With HSE03, we obtain for BaZnAsF in P4/nmm a calculated bandgap energy of 0.9 eV.
Calculations on HfGeO4 in Cmmm with DFT (PBE) yield an ε∞ (isotropic average) of 4.712 and a polarization-averaged long-wavelength refractive index of 2.171.
With MS2, we obtain for Janus SnSSe in P3m1 (remark: doubtful: it includes the strain energy of another functional's geometry) a formation energy per atom of -0.4 eV/atom.
With HSE03, we obtain for LiHTa2O6 in R3 a calculated direct gap Eg,dir of 4.934 eV.
Calculations on ordered Ga0.75Al0.25P0.75As0.25 in Cm (+1.6% biaxial strain in the (001) plane) with DFT (PBE) yield a longest Al bond length in the first coordination shell of 2.475 Å and a lattice strain Δd/d0 of the (001) planes of -1.410 %.
With DFT (PBEsol), we obtain for YAlO3 in R-3c (at 2 GPa) an atomic volume of 10 Å³ per atom. Experimentally, YAlO3 (P63/mmc) at ambient pressure has a volume of 12.34 Å³/atom (diffraction).
Calculations on TiSi3O8 in P3m1 (+1.2% uniaxial strain along [1-100]) with DFT (PBEsol) yield a strain energy per atom of 0.827 meV atom⁻¹ and a longitudinal stress in uniaxial tension (+) or compression (−) of 1.304 GPa.
Calculations on CdCl2 in R-3m (+4.5% biaxial strain in the (0001) plane) with DFT-LDA yield an atomic volume of 24 Å³ per atom. In experiments on unstrained CdCl2 (R-3m), the volume is 24.94 Å³/atom (diffraction).